Computed values

[r²SCAN with spin–orbit coupling] CaSeO3 (space group P21/c), holes: S at carrier concentration 1e+18 cm⁻³ and T = 600 K = 815 uV/K, S at carrier concentration 1e+19 cm⁻³ and T = 600 K = 616 uV/K, S at carrier concentration 1e+20 cm⁻³ and T = 600 K = 418 uV/K, S at carrier concentration 1e+21 cm⁻³ and T = 600 K = 219 uV/K
[DFT (r2SCAN)] tetragonal GdYV2O8 (space group #119), at 600 K: third-order force as a percentage of the second-order force for classical thermal displacements = 20, % of heat-carrying phonon scattering from 4ph processes = 12, tunnelling contribution as a percentage of thermal conductivity = 13
[DFT (r2SCAN)] SrCaZnAsP (space group Cmc21), at 600 K: third-order force as a percentage of the second-order force for classical thermal displacements = 25, % of heat-carrying phonon scattering from 4ph processes = 14, tunnelling contribution as a percentage of thermal conductivity = 17
[DFT (r2SCAN)] trigonal Mg2ZnAs2 (space group #156): Zn–As nearest-neighbor distance = 2.54 angstrom, Mg–As nearest-neighbor distance = 2.57 angstrom
[HSE06 with spin–orbit coupling] ScSe2 (space group C2/m), electrons: S at carrier concentration 1e+18 cm⁻³ and T = 300 K = -469 uV/K, S at carrier concentration 1e+19 cm⁻³ and T = 300 K = -275 uV/K, S at carrier concentration 1e+20 cm⁻³ and T = 300 K = -108 uV/K, S at carrier concentration 1e+21 cm⁻³ and T = 300 K = -32 uV/K
[DFT (r2SCAN)] ScOsGe (space group P-62m): ħΩ_p = 2.5 eV, vF,rms = 0.43 ×10⁶ m/s, N(EF) for both spins = 0.22 per eV per atom, electron-phonon coupling strength = 0.35, electron–phonon transport coupling constant λtr = 0.55, energy below which phonons contribute 50% of the transport coupling constant λtr = 15 meV
[hybrid DFT (HSE06)] wurtzite LiBr (space group #186): clamped-ion dielectric permittivity ε(∞) = 2.64, refractive index n = 1.63, n_max − n_min = 0.009, sub-gap reflectivity R = 0.057, electronic polarizability αe = 4.23 Å³ per formula unit [measured: LiBr (Fm-3m): electronic permittivity 3.2 (square of refractive index); LiBr (cubic, Fm-3m): refractive index 1.784 (at 589 nm)]
[r²SCAN with spin–orbit coupling] orthorhombic Cs2Te5 (space group #63) (remark: The undoped crystal's own electrons and holes change the coefficient by 10 μV/K or more up to 10¹⁸ per cm³ at 600 K and up to 10¹⁹ at 900 K, and the second set's often at heavier doping and lower temperature too. Those values, of which some even have their sign reversed, hang on the gap, and on giving electrons and holes the same relaxation time. r2SCAN usually makes a gap too narrow. HSE06 gives these bands a gap of 0.83 eV): σa/τ (undoped, 300 K) = 0.00011 ×10¹⁸ per Ω m s, σa/τ (undoped, 600 K) = 0.032 ×10¹⁸ per Ω m s, σa/τ (undoped, 900 K) = 0.24 ×10¹⁸ per Ω m s, undoped electrical conductivity over relaxation time along the b axis at 300 K = 0.00024 ×10¹⁸ per Ω m s, undoped electrical conductivity over relaxation time along the b axis at 600 K = 0.082 ×10¹⁸ per Ω m s, undoped electrical conductivity over relaxation time along the b axis at 900 K = 0.88 ×10¹⁸ per Ω m s
[r²SCAN and r²SCAN+rVV10] orthorhombic YZnInTe3 (space group #62): clamped-ion dielectric permittivity ε(∞) = 10.2, lattice contribution to the permittivity ε_latt = 17.7, refractive index n = 3.19, n_max − n_min = 0.121, sub-gap reflectivity R = 0.274, electronic polarizability αe = 33.3 Å³ per formula unit
[r²SCAN+rVV10] monoclinic GeP (space group C2/m), at 600 K: median mean free path of heat-carrying phonons = 47 nm, median vg (heat carriers) = 2.4 km/s, τ_median of heat-conducting phonons = 17 ps
[DFT (r2SCAN)] monoclinic LaB3O6 (space group #14): clamped-ion dielectric permittivity ε(∞) = 3.51, lattice contribution to the permittivity ε_latt = 10.5, refractive index n = 1.87, n_max − n_min = 0.041, sub-gap reflectivity R = 0.092, electronic polarizability αe = 9.90 Å³ per formula unit [measured: LaB3O6 (monoclinic, C2/c): refractive index 1.769 (single crystal, at 589 nm, middle principal value)]
[r²SCAN with spin–orbit coupling] rhombohedral ScGaO3 (space group #148), electrons in the conduction band: highest power factor normalised by the relaxation time at 300 K = 40 ×10¹⁰ W/(m K² s), highest power factor normalised by the relaxation time at 600 K = 54 ×10¹⁰ W/(m K² s), highest power factor normalised by the relaxation time at 900 K = 60 ×10¹⁰ W/(m K² s)
[DFT (r2SCAN)] α-NaAlH4: mean atomic volume = 11.3 Å³/atom [measured: volume 11.92 Å³/atom (diffraction)]
[HSE06 with spin–orbit coupling] triclinic Sc(NH3)Cl3 (space group #2), hole-type charge carriers: S at carrier concentration 1e+18 cm⁻³ and T = 300 K = 629 uV/K, S at carrier concentration 1e+19 cm⁻³ and T = 300 K = 431 uV/K, S at carrier concentration 1e+20 cm⁻³ and T = 300 K = 237 uV/K, S at carrier concentration 1e+21 cm⁻³ and T = 300 K = 81 uV/K
[r²SCAN+rVV10] tetragonal BaSrCa2Sb2O (space group #107), at 300 K: intragrain lattice thermal conductivity along a for a grain size of 100 nm = 3.5 W/mK, κL along b in a single 100 nm grain = 3.5 W/mK, κL ∥ c (within one 100 nm grain) = 0.94 W/mK
[DFT (r2SCAN)] rhombohedral TlIO3 (space group #160): Tl-projected mean phonon frequency = 39 cm-1, I-projected mean phonon frequency = 192 cm-1, O-projected mean phonon frequency = 356 cm-1
[r²SCAN+rVV10] GaTe (space group R3m), at 600 K: v_median of heat carriers along the axis of largest κ = 1.6 km/s, median lifetime of phonons carrying heat along the best-conducting direction = 21 ps
[r²SCAN+rVV10] tetragonal CoCrS2 (space group #115), at 300 K: cutoff frequency for 50% of the phonon heat transport in 100 nm grains = 72 cm-1, cutoff frequency for 90% of the phonon heat transport in 100 nm grains = 157 cm-1
[r²SCAN and PBEsol+U] monoclinic FeZr2S4 (space group #8) (remark: signs depend on the cell's orientation): piezoelectric constant d11 = 4.2 pC/N, piezoelectric constant d12 = -0.6 pC/N, piezoelectric constant d13 = -2.7 pC/N, piezoelectric constant d15 = 2.5 pC/N, piezoelectric constant d24 = 3.3 pC/N, piezoelectric constant d26 = -0.2 pC/N
[DFT (r2SCAN)] monoclinic PdP2S6 (space group #5): n for E ∥ (θ = 1° from z, φ = 0° from x) = 2.479, n for E ∥ (θ = 89° from z, φ = 180° from x) = 3.639, refractive index for light polarized along the b axis = 3.667
[DFT (r2SCAN)] BiIn3Te2 (space group I4/mmm): temperature coefficient of resistivity at 300 K = 0.34 % per K, resistivity ρ at T = 77 K = 5.4 μΩ-cm, ρ_wire (8 nm, 300 K, best of three axes) = 36 μΩ-cm, current-weighted carrier mean free path ℓ (300 K) = 7.6 nm, Drude relaxation time at 300 K = 6.3 fs, electronic part of the thermal conductivity at 300 K derived from the electrical resistivity via the W–F law = 30 W/mK
[HSE06 with spin–orbit coupling] hexagonal NaBaP (space group #189), hole-type charge carriers: S at carrier concentration 1e+18 cm⁻³ and T = 300 K = 406 uV/K, S at carrier concentration 1e+19 cm⁻³ and T = 300 K = 215 uV/K, S at carrier concentration 1e+20 cm⁻³ and T = 300 K = 77 uV/K, S at carrier concentration 1e+21 cm⁻³ and T = 300 K = 51 uV/K
[HSE06 with spin–orbit coupling] orthorhombic Cd4Te3S (space group #25): electrical conductivity per relaxation time σ/τ of the undoped material at 600 K = 4e-05 ×10¹⁸ per Ω m s, electrical conductivity per relaxation time σ/τ of the undoped material at 900 K = 0.0032 ×10¹⁸ per Ω m s
[DFT (r2SCAN)] trigonal BaAs2O6 (space group #162) (remark: without LO-TO splitting): maximum zone-center phonon frequency (no LO-TO splitting) = 747 cm-1